First-principles data

| compound | space group | case | theory | result | measured |
|---|---|---|---|---|---|
| LiSnSb | F-43m | - | DFT (PBEsol) | calculated density 5.85 g/cm³; DOS at E_F 0.08 per eV per atom | - |
| lithium tetrachlorogallate (LiGaCl₄) | I4̄, tetragonal | gap: HSE06, wavelength: 589, thickness: 500 | r2SCAN+rVV10 with independent particles and HSE06's gap, where absorption reaches 1 per μm | threshold energy hν for an absorption coefficient of 1 per micron 6.20 eV | - |
| LuPd₃ | Pm3̄m, cubic | - | DFT (PBEsol) | electrical resistivity of a square nanowire 8 nm wide at room temperature 19.0 micro-ohm cm | - |
| B1 scandium monoselenide | - | - | r2SCAN meta-GGA | enthalpy of formation -1.80 eV per atom | - |
| NaSrAs | P6̄2m, hexagonal | - | r2SCAN+rVV10 | calculated density 3.85 g/cm³; energy relative to competing phases -78 meV/atom; E_coh 3.12 eV per atom | - |
| AcTe2F | Amm2 | - | r2SCAN+rVV10 | calculated density 7.37 g/cm³; energy relative to competing phases 84 meV/atom; E_coh 4.74 eV per atom; DOS at E_F 0.14 per eV per atom | - |
| gallium(III) sulfide (Ga₂S₃) | Cmc2₁, orthorhombic | - | HSE06 hybrid DFT | theoretical E_g (direct) 3.37 eV | Ga2S3 (Cc): band gap 3.2 eV |
| ZrPdSb | P6₃mc, hexagonal | - | r2SCAN meta-GGA | calculated density 8.81 g/cm³; E_coh 4.88 eV per atom; DOS at E_F 0.336 per eV per atom | - |
| LiAuSb | F4̄3m, cubic | wavelength: 633, thickness: 10 | DFT (PBEsol) | lowest plasma energy ħω_p over all polarisations 6.28 eV; energy width ΔE of the transparent range above the lowest plasmon resonance 0.00 eV; reflectivity at 633 nm 68 %; Q_LSP (−ε′/ε″) at 633 nm 1.59; lightness in CIE L*a*b* colour space 69; a* (+ red, − green) 27 | - |
| potassium fluoride (KF) | Fm3̄m, cubic | - | r2SCAN+rVV10 | volume 18.4 A^3/atom | volume 19.11 Å³/atom (diffraction) |
| NaAlS2 | R-3m | - | r2SCAN+rVV10, averaged at 300 K | ⟨m_h*⟩ 1.17 mₑ | - |
| Cs₂LiNbO₄ | Cmc2₁, orthorhombic | - | r2SCAN+rVV10 | volume 19.8 A^3/atom | - |
| SrTaN₂ | R3̄m, rhombohedral | - | PBEsol, Reuss's bound at 300 K | Reuss-averaged bulk modulus at room temperature (PBEsol) 187.6 GPa | - |
| BaCaAs2O7 | P-1 | - | r2SCAN+rVV10 | theoretical E_g (direct) 4.67 eV | - |
| α-trisodium phosphate | P4̄2₁c, tetragonal | nonmagnetic calculation | r2SCAN meta-GGA | volume 12.2 A^3/atom | - |
| ordered K₀.₅Na₀.₅N₃ | P4/mcc, tetragonal | - | r2SCAN, of the electrons alone, at long wavelengths | index of refraction (n) 1.608; optical anisotropy Δn 0.251 | - |